Calculated properties

PET-OMat-S+D3(BJ) (machine-learned potential) run on BiSn2ScO6 in Imm2, (001)-plane biaxial strain: -3% finished: energy relative to the unstrained cell = 17.34 meV/atom, mean in-plane stress, positive in tension = -6.024 GPa
WC run on SnGe3Se4 in C2/m, (001)-plane biaxial strain: +1% finished: computed band gap = 0.0 eV
PBE run on Hf2BiLiO6 in C2/m, biaxially strained by +1.6% in the (001) plane, cell otherwise fixed finished: electron effective mass = 1.64 electron masses
PBEsol run on ruthenium diselenide in Pnnm, uniaxially strained by -2.4% along [010] (remark: without LO-TO splitting) finished: highest zone-center phonon = 304 cm⁻¹
PBEsol run on strontium chromium rhenium oxide in Fm-3m, (111)-plane biaxial strain: -1.2% (remark: doubtful) finished: lattice constant a = 7.732 Å, density = 7.322 g/cm³, mean distance to the nearest neighbour = 2.080 Å, shortest distance from Sr to its first shell of neighbours = 2.713 Å, longest distance from Sr to its first shell of neighbours = 2.761 Å, strain normal to the (111) plane = 1.073 %; vs experimental value: unstrained Sr2CrReO6 (Fm-3m): a = 7.815 Å (powder, X-ray diffraction)
MACE-MPA-0 (machine-learned potential) run on ZrSiO4 in I-4m2 finished: bulk modulus = 184 GPa; vs experimental value: ZrSiO4 (phase not stated): bulk modulus = 228 GPa
WC run on indium antimonide in Immm finished: computed band gap = 0.0 eV; vs experimental value: InSb (cubic, F-43m): band gap = 0.18 eV (300 K)
PET-MAD-S 1.6 (machine-learned potential) run on NbTi in Pm-3m finished: energy relative to the Cmmm order = 31.90 meV/atom
r2SCAN run on rock-salt ZrN in Fm-3m, +1% biaxial strain in the (001) plane finished: volume = 12 Å³ per atom; vs experimental value: unstrained ZrN (Fm-3m): volume = 11.99 Å³/atom (diffraction)
LDA run on TiVHfO6 in P3m1, under 10 GPa pressure finished: magnetic moment = 0.1 μB per atom
MACE-MPA-0 (machine-learned potential) run on B2 RuZr in Pm-3m (remark: without LO-TO splitting) finished: highest zone-center phonon = 162 cm⁻¹
PBE run on TaW in Cmmm finished: volume = 17 Å³ per atom
PBEsol run on silver chromite in C2/m, same cell size and shape as NaCrO2 finished: mean distance to the nearest neighbour = 2.066 Å, mean distance from the Ag site to its 6 nearest neighbours = 2.401 Å
PBE+D3(BJ) run on Al4Se3S in P3m1 (remark: without LO-TO splitting) finished: highest zone-center phonon = 471 cm⁻¹
PBEsol run on In3P2As in P-3m1 finished: volume = 21 Å³ per atom
LDA run on In2CO in Fd-3m finished: computed band gap = 0.0 eV